Calculated properties

Compound, Space group, System, Theory, Remark, Result, experimental value
HfZr2SiO8, Pmm2, -, DFT-PBE, -, ρ 6.530 g/cm³; mean nearest-neighbour distance 1.990 Å; unit cell dimension a 3.485 Å; b lattice parameter 3.513 Å; lattice constant c 10.74 Å; Si-site bond length averaged over the 4 nearest neighbours 1.917 Å, -
ordered ZnTe0.25Se0.75, P-43m, -, DFT-PBEsol, doubtful, static dielectric constant ε_0 11.0, -
LiBiO3, C2/m, -, DFT-PBEsol, -, ρ 6.436 g/cm³; mean nearest-neighbour distance 2.106 Å; unit cell dimension a 5.325 Å; b lattice parameter 10.09 Å; lattice constant c 5.222 Å; interaxial angle β in the conventional cell 104.0 °, -
Sn3TeSSe4, Cm, -, DFT-r2SCAN, doubtful, hole effective mass m_h* harmonically averaged over directions 0.523 m_e, -
BN, F-43m, "+2% biaxial strain in the (001) plane, other dimensions held", DFT (LDA), -, "orientationally averaged electronic relative permittivity ε_r,∞ 4.588; long-wavelength index of refraction (isotropic average) 2.142; birefringence n_∥ − n_⊥ relative to the optic axis -0.021", "unstrained BN (cubic, F-43m): electronic permittivity = 4.5 (300 K), refractive index = 2.12; unstrained BN (hexagonal layered (hBN), P63/mmc): size of the birefringence = 0.9 (single crystal, at 250 nm, optically negative, imaging spectroscopic ellipsometry)"
L12 Ni3Fe, Pm-3m, (001) plane strained biaxially by +3%, DFT (LDA), -, DOS near E_F (about ±0.2 eV) 0.843 states/eV per atom; spin polarization around the Fermi energy -61.21 %; maximum atom-resolved spin moment 2.784 μ_B, "unstrained Ni3Fe (Pm-3m): ordered moment = 2.97 μB (for Fe, neutron diffraction)"
Cs2PdI6, I4/mmm, -1% biaxial strain in the (001) plane, DFT-r2SCAN, doubtful: the gap is so narrow that the bands may be inverted, electron band mass 0.14 m_e, -
Y2Cr2O3S3, P-4m2, -, MACE-MPA-0 (machine-learned potential), -, lowest zone-center optical phonon frequency (negative if imaginary) -153.9 cm^-1, -
Co, Fd-3m, -, DFT-PBE, -, magnetic moment per atom 1.73 μ_B/atom, Co (P63/mmc): saturation moment per atom = 1.7 μB (0 K)
ordered MgS0.8Se0.2, R3m, -, DFT-PBEsol, -, electron band mass 0.24 m_e, -
Ga2AlAs3, C222, -, PBE0@PBE, -, calculated band gap E_g 1.95 eV, -
Cu2ZnSnS4, I-4, +0.8% uniaxial strain along [001], DFT-PBE, -, mean lateral strain ε_lat -0.301 %, -